{"compound": "D03 Mn3Si", "system": "-3.6% uniaxial strain along [001], other dimensions held", "method": "HSE06", "density of states within about 0.2 eV of the Fermi energy [states/eV per atom]": 0.330, "spin polarisation near the Fermi level [%]": -100, "largest atomic spin magnetic moment [μB]": 1.144, "measured": "unstrained Mn3Si (Fm-3m): ordered moment = 0.19 μB (single crystal, for Mn, single-crystal neutron diffraction)"}
{"compound": "Cu3TaTi2", "space_group": "Pmmm, orthorhombic", "system": "on the lattice of Ti2TaAl3", "method": "HSE06", "computed VBM–CBM gap [eV]": 0.00}
{"compound": "TiSi", "space_group": "Fm-3m, cubic", "method": "HSE06", "computed VBM–CBM gap [eV]": 0.00, "measured": "TiSi (Pnma): band gap = 0 eV (metallic, no gap)"}
{"compound": "SnInAg", "space_group": "Amm2, orthorhombic", "method": "PET-OMat-S (machine-learned potential)", "remark": "doubtful: it relaxed to a cell whose proportions differ from the given one's by over 8%", "Voigt–Reuss–Hill shear modulus [GPa]": 12.80, "E_Hill [GPa]": 35.12, "Hill-averaged Poisson ratio": 0.372, "isotropic aggregate V_P [km/s]": 2.817, "polycrystalline shear wave velocity [km/s]": 1.273, "Debye temperature from elastic constants [K]": 148.3}